{"formula": "Tc₂MoB₄C", "sg": "P3m1", "xc": "r2SCAN", "density [g/cm³]": 7.72, "energy above competing phases [meV/atom]": 71, "cohesive energy [eV/atom]": 6.66, "states at Fermi level [per eV per atom]": 0.25}
{"formula": "YLiCs₂H₆", "sg": "Fm3̄m", "xc": "r²SCAN+rVV10", "density [g/cm³]": 3.44, "energy above competing phases [meV/atom]": 122, "cohesive energy [eV/atom]": 2.54}
{"formula": "CuCrO2", "sg": "P63/mmc", "xc": "r²SCAN+U", "energy of formation [eV/atom]": -1.75, "measured": "CuCrO2 (delafossite 3R, R-3m): formation enthalpy -670.8 kJ/mol (powder, 298 K, third-law analysis of literature emf data with measured heat capacity)"}
{"formula": "Rh₂CaO₄", "sg": "Fd3̄m", "case": "temperature: 300", "xc": "Boltzmann equation in PET-MAD, on a structure that the potential relaxed and DFT didn't", "mean lattice thermal conductivity at 300 K by the Boltzmann equation in a learned potential [W/(m K)]": 18.02, "lattice thermal conductivity in its best direction at 300 K by the Boltzmann equation in a learned potential [W/(m K)]": 18.02, "lattice thermal conductivity in its worst direction at 300 K by the Boltzmann equation in a learned potential [W/(m K)]": 18.02, "ratio of the best direction's lattice thermal conductivity to the worst's at 300 K by the Boltzmann equation in a learned potential": 1.00, "mean lattice thermal conductivity with one isotope of each element at 300 K by the Boltzmann equation in a learned potential [W/(m K)]": 18.14, "mean width of the phonons, as a share of their frequency, at 300 K by the Boltzmann equation in a learned potential [%]": 0.7}